Calculated properties

When CsAcSnO₄ (I4mm) is calculated with r2SCANh, the computed minimum direct energy gap is 4.25 eV, the ρ_calc is 7.79 g cm⁻³ and the formation energy with respect to competing phases is 119 meV/atom.
We ran DD-r2SCANH with spin-orbit coupling on Li₅Cu₃S₄ (Pm) and found that its offset of the lowest direct gap above the band gap computed with DD-r²SCANH is 0.00 eV.
Experimentally, VMoO5 (P4/n) has a volume of 13.30 Å³/atom (diffraction). We ran r2SCAN+U+rVV10 on VMoO5 (P4/n) and found that its average volume per atom is 13 Å³ per atom.
When LaCrOTe2 (Pnma) is calculated with hybrid DFT (HSE06), the computed minimum direct energy gap is 1.32 eV.